DFT results

With CHGNet 0.3.0 (machine-learned potential), we obtain for Cd₃S₂Te in P3m1, No. 156 (-3% (0001) biaxial strain, out-of-plane dimension fixed) (remark: without LO-TO splitting) a highest phonon wavenumber at q = 0 (without LO–TO splitting) of 263 cm⁻¹. Calculations on CdBeSSe in P3m1, No. 156 with PET-MAD-S 1.6+D3(BJ) (machine-learned potential) (remark: without LO-TO splitting) yield a highest phonon wavenumber at q = 0 (without LO–TO splitting) of 530 cm⁻¹. With r2SCAN, we obtain for HfSi₂N₄ in Imma, No. 74 (remark: doubtful) a hole effective mass (harmonic mean over directions) of 0.692 m0. With vdW-DF-cx, we obtain for IrMnCoSi in F-43m, No. 216 a formation energy from the elements of -0.4 eV atom⁻¹. With PBEsol, we obtain for beta-NaS (+3% (0001) biaxial strain, out-of-plane dimension fixed) (remark: doubtful) a hole effective mass (harmonic mean over directions) of 0.949 m0. Calculations on MnFeCo3Pd3 in P4mm with PET-OMat-S (machine-learned potential) yield a B0 of 154 GPa. With PBE, we obtain for MgZnO₂ in P3m1, No. 156 (+1.6% (0001) biaxial strain, out-of-plane dimension fixed) an average nearest-neighbor distance of 2.018 Å, a shortest Zn–neighbor distance in the first coordination shell of 2.021 Å and a longest Zn bond length in the first coordination shell of 2.038 Å. Calculations on BaPdO₂ in P4/mmm, No. 123 with PBEsol (remark: doubtful) yield a lattice constant c of 3.746 Å. With PBEsol, we obtain for AlB2-type HfB2 in P6/mmm a ρλ product along [001] of 22.94 10⁻¹⁶ Ω m². Calculations on MoSSe in P6₃mc, No. 186 ((0001)-plane biaxial strain: +0.75%) with PBE+D3(BJ) yield an εs of 14. With PBE, we obtain for Al₂BAs₃ in P3m1, No. 156 (remark: doubtful) a volume per atom of 20 Å3/atom. With LDA (VWN), we obtain for HfVS₄ in P-3m1, No. 164 a density of states within about 0.4 eV of the Fermi energy of 0.453 states/eV per atom, a spin polarization ratio near the Fermi energy of 49.01 % and a maximum site-projected spin moment of 0.954 μ_B. With HSE06@PBE, we obtain for Ga2AlN3 in P3m1 (+2.4% biaxial strain in the (10-10) plane) a computed minimum direct energy gap of 2.990 eV. In experiments on Ga2AlN3 (alloy, P63mc), the band gap is 4.09 eV (film, photoluminescence peak). With PBE, we obtain for GeSi₁₁ in Cm, No. 8 ((001)-plane biaxial strain: +3.6%) (remark: doubtful: the gap is so narrow that the bands may be crossed or inverted) a computed minimum direct energy gap of 0.620 eV. With PBE, we obtain for VMnFe₄ in P-6m2, No. 187 (lattice fixed to that of NbMnFe₄) (remark: doubtful) a net magnetization of 1.6 μB per atom. Calculations on TaVSe5 in I4mm (at 1 GPa) with PBEsol yield a volumetric strain of -2.185 %.